Simulation summary

When BaPbHf2O6 [I4mm, tetragonal] is calculated with DFT-r2SCAN, the lattice parameter along the a axis is 5.880 Å, the lattice parameter c is 8.369 Å, the density ρ is 9.154 g/cm3 and the average nearest-neighbour interatomic distance is 2.187 Å.
When PbSi4Ge5 [Cm] is calculated with PET-OMat-S (machine-learned potential), the formation energy is 0.11 eV per atom.
When Ru11Rh [Amm2, orthorhombic] is calculated with DFT-PBEsol (remark: without LO-TO splitting), the highest Γ-point phonon frequency is 272 cm^-1.
We ran HSE06@PBE on Sr2HfSnO6 [I4/m, tetragonal] (+1.5% biaxial strain in the (001) plane) and found that its calculated energy gap is 5.74 eV.
We ran HSE03 on SrPbTiSnO6 [Pmm2, orthorhombic] and found that its calculated energy gap is 3.91 eV.
We ran DFT-HSE06 on Cd2SSe [C2] and found that its calculated energy gap is 1.77 eV.
When ordered Ba0.5Sr0.5TiO3 [P4/mmm, tetragonal] (-1% uniaxial strain along [001]) is calculated with DFT-PBEsol (remark: doubtful), the hole conductivity effective mass (directional harmonic mean) is 1.141 m0.
When NaLi2F3 [Immm, orthorhombic] (at 4.5 GPa) is calculated with PBE0@PBE, the calculated energy gap is 11.01 eV.
Experiment gives Al0.8In0.2N (alloy, P63mc) an electronic permittivity of 4.8 (film, along c, 300 K, spectroscopic ellipsometry). We ran DFT-PBEsol on InAl4N5 [R3m] and found that its lowest q = 0 optical phonon frequency ν_opt (minus sign if imaginary) is 78.67 cm^-1, its mean clamped-ion dielectric constant is 5.292 and its orientationally averaged refractive index in the long-wavelength limit is 2.300.
Experimentally, SiC (phase not stated) has a density of 3.21 g/cm³ (platelets). When SiC (silicon carbide) [Imm2, orthorhombic] is calculated with rev-vdW-DF2, the density ρ is 2.604 g/cm3, the average nearest-neighbour interatomic distance is 1.773 Å, the lattice parameter along the a axis is 2.704 Å, the b-axis lattice constant is 3.037 Å, the lattice parameter c is 18.68 Å and the first-shell ⟨d⟩ at the Si site is 1.895 Å.
We ran BLYP on Mg2SO [P4/mmm, tetragonal] (+1% biaxial strain in the (001) plane) and found that its calculated energy gap is 2.90 eV.
When LaY2ScO6 [R3, rhombohedral] (+1% uniaxial strain along [11-20]) is calculated with DFT-PBE, the lattice parameter c is 14.76 Å, the density ρ is 5.237 g/cm3, the average nearest-neighbour interatomic distance is 2.192 Å, the distance from oxygen to the closest atom in its first coordination shell is 2.111 Å, the maximum first-shell O–neighbour separation r_max is 2.628 Å and the average lateral strain is -0.346 %.
When Li2TiWO6 [R3, rhombohedral] (-2.4% uniaxial strain along [0001]) is calculated with MACE-MPA-0 (machine-learned potential), the volume is 10.4 A^3/atom.
When a 2D sheet of TaSe2 (tantalum diselenide) is calculated with DFT-PBEsol, the vacuum work function is 5.43 eV.
We ran DFT-PBE on ordered HgS0.5Se0.5 [P3m1, trigonal] and found that its bulk modulus B0 is 46 GPa.
We ran LAK on ordered Li0.5Na0.5TaO3 [P4/mmm, tetragonal] (remark: doubtful: it includes the strain energy of another functional's geometry) and found that its formation energy is -2.93 eV per atom.
We ran DFT-r2SCAN on Na2CO3 (sodium carbonate) [C2/m, monoclinic] (remark: doubtful) and found that its hole conductivity effective mass (directional harmonic mean) is 2.997 m0.
Experimentally, SrTiO3 (Pm-3m) has a volume of 11.85 Å³/atom (diffraction). We ran DFT (LDA) on cubic STO and found that its volume is 11.4 A^3/atom.
We ran DFT-PBE on Li3PS4 [I-42m] and found that its average electron effective mass is 1.15 m0.
When TaNbMo3 [R3m, rhombohedral] (+3.6% uniaxial strain along [1-100]) is calculated with PET-OMat-S (machine-learned potential), the energy difference ΔE with respect to the unstrained lattice is 11.87 meV atom⁻¹ and the σ (uniaxial, tension positive) is 6.081 GPa.
We ran DFT-PBE on LaLuSi2O7 [C2, monoclinic] (+6.75% shear strain between [100] and [010]) (remark: doubtful) and found that its hole conductivity effective mass (directional harmonic mean) is 1.957 m0.
We ran PET-OMat-S (machine-learned potential) on ordered W0.5Mo0.5N [P-3m1, trigonal] and found that its volume is 10.1 A^3/atom.
In the lab, Si3N4 (amorphous) shows an electron mass of 0.5 m_e (film, approximate value). When β-silicon nitride (+2.4% uniaxial strain along [1-100]) is calculated with GFN1-xTB (tight binding), the average electron effective mass is 1.26 m0.
We ran SCAN on Ag4PdNiSn2 [P-4m2, tetragonal] (+3% shear strain between [001] and [110]) (remark: doubtful) and found that its electronic density of states at the Fermi level N(EF) is 0.391 states/eV per atom.
We ran DFT-PBE on PbCaTi2O6 [P4/mmm, tetragonal] (at 1.5 GPa) and found that its lattice parameter along the a axis is 3.912 Å, its lattice parameter c is 7.837 Å, its density ρ is 6.077 g/cm3, its average nearest-neighbour interatomic distance is 2.105 Å, its distance from oxygen to the closest atom in its first coordination shell is 1.917 Å and its maximum first-shell O–neighbour separation r_max is 2.001 Å.
We ran DFT-r2SCAN on Cu3Ni [I4/mmm, tetragonal] (-1% uniaxial strain along [100]) and found that its Fermi-surface average of vF is 5.885 10⁵ m/s, its energy difference ΔE with respect to the unstrained lattice is 0.351 meV atom⁻¹ and its σ (uniaxial, tension positive) is -0.919 GPa.
When K2Cr2Ga2O7 [P-3m1, trigonal] is calculated with DFT-r2SCAN, the magnetic moment per atom is 0.00 μ_B/atom.
When CoAg [R-3m, rhombohedral] is calculated with DFT-r2SCAN, the average DOS within approximately ±0.2 eV of the Fermi level is 0.522 states/eV per atom, the Fermi-surface average of vF is 5.496 10⁵ m/s, the spin polarisation near the Fermi level is -52.29 % and the maximum atom-resolved spin moment is 2.019 μB.
When α-tungsten(VI) oxide [P4/nmm, tetragonal] (-3% biaxial strain in the (001) plane) is calculated with DFT-r2SCAN (remark: doubtful), the hole conductivity effective mass (directional harmonic mean) is 1.511 m0.
We ran DFT-PBEsol on NiPd3Ge4 [Pm] and found that its distance from palladium to the closest atom in its first coordination shell is 2.419 Å and its maximum first-shell Pd–neighbour separation r_max is 2.933 Å.
When ordered W0.5Mo0.5S3 [P4mm, tetragonal] is calculated with DFT-r2SCAN, the formation energy is -0.15 eV per atom.
When 1T-hafnium disulfide [P-3m1, trigonal] is calculated with PBE+D3(BJ), the volume is 21.6 A^3/atom.